First-principles data

* YSc2InN4 (I-4m2): MACE-MPA-0 (machine-learned potential) (remark: without LO-TO splitting) highest phonon wavenumber at q = 0 (without LO–TO splitting) 491 cm⁻¹
* demicheleite-(Cl) (BiSCl) (Pnma), +3% uniaxial strain along [001]: HSE06@PBE calculated lowest direct bandgap 2.598 eV; vs experimental value: unstrained BiSCl (Pnma): band gap 1.9 eV (powder)
* Cu2Ga2S3Se (C2), C2 order with 42% unlike pairs: DFT-PBE (remark: doubtful: it includes the strain energy of another functional's geometry) formation energy -0.5 eV atom⁻¹
* MoTiS4 (P-6m2): GFN1-xTB (tight binding) (remark: doubtful: it relaxed to a cell whose proportions differ from the given one's by over 8%) isotropic shear modulus μ (Hill approximation) 18.25 GPa, Young's modulus (Voigt–Reuss–Hill average) 49.26 GPa, c11 138.7 GPa, c12 49.47 GPa, c13 15.43 GPa
* NbTeSe, two-dimensional structure: DFT (LDA) (remark: doubtful) workfunction 5.3 eV
* cubic silver(I) oxide (Pn-3m): revTPSS atomic volume 18 Å3/atom; vs experimental value: volume 17.98 Å³/atom (diffraction)
* MgCd2ZnO4 (P3m1): DFT (LDA) (remark: doubtful: it includes the strain energy of another functional's geometry) formation energy -1.7 eV atom⁻¹
* B1 hafnium carbide: MACE-MPA-0 (machine-learned potential) atomic volume 13 Å3/atom
* Ba2BiTaO6 (P4/mmm), at 6 GPa: DFT-PBE a-axis length 4.265 Å, unit cell dimension c 8.560 Å, ρ_calc 8.110 g cm⁻³, ⟨dNN⟩ 2.247 Å, minimum first-shell distance around Ba 3.012 Å, d_max from Ba to its first coordination shell 3.031 Å
* FeNiB (Fmmm), -1.5% uniaxial strain along [001]: LDA (VWN) total magnetic moment per atom 0.4 μB per atom
* MgSnN2 (magnesium tin nitride) (R-3m): PET-OMat-S+D3(BJ) (machine-learned potential) atomic volume 11 Å3/atom
* Al5AuS8 (F-43m): PBE0 calculated lowest direct bandgap 2.803 eV
* SnZn4S6 (Cc): DFT-PBEsol hole eff. mass (directional harmonic avg.) 0.434 m_e
* WHfO4 (C2/m): DFT-PBE average nearest-neighbor distance at the 6-coordinate W site 2.061 Å
* BaSrTi2O6 (BST50) (P4/mmm), 6 GPa: rigid-ion Morse (force field) atomic volume 12 Å3/atom
* AuMgN (F-43m): DFT-PBE ρ_calc 8.968 g cm⁻³, ⟨dNN⟩ 2.419 Å, a-axis length 5.586 Å, average nearest-neighbor distance at the 4-coordinate Au site 2.419 Å
* YLuZr2O7 (Imma): MACE-MPA-0 (machine-learned potential) isotropic shear modulus μ (Hill approximation) 87.47 GPa, Young's modulus (Voigt–Reuss–Hill average) 223.3 GPa
* HfSi3C2Ge2 (R3m): PET-OMat-S (machine-learned potential) isotropic shear modulus μ (Hill approximation) 27.15 GPa, Young's modulus (Voigt–Reuss–Hill average) 75.61 GPa, c11 190.7 GPa, c12 52.38 GPa, c13 109.5 GPa, c33 132.0 GPa
* AlGaBN3 (P3m1): DFT-HSE06 calculated bandgap 4.1 eV
* Cd2SeTe (P-4m2), (001)-plane biaxial strain: +1%: DFT-PBEsol atomic volume 31 Å3/atom
* C15 Fe2Zr (Fd-3m): RPBE DOS within ~0.2 eV of EF 0.771 states/eV per atom, degree of spin polarisation around EF -18.43 %, highest spin magnetic moment among all atomic sites 1.822 μB; vs experimental value: ordered moment 1.56 μB (MgCu2 type, for Fe)
* Zn3Cd5Te8 (Cm): DFT-PBE average nearest-neighbor distance at the 4-coordinate Zn site 2.701 Å
* MoS2 (molybdenum disulphide), two-dimensional structure: PET-MAD-S 1.6 (machine-learned potential) formation energy -1.0 eV atom⁻¹
* body-centered cubic nickel: DFT-PBEsol total magnetic moment per atom 0.5 μB per atom; vs experimental value: Ni (bcc, Im-3m): saturation moment per atom 0.52 μB (film, grown on GaAs(100), thickness up to 3.5 nm)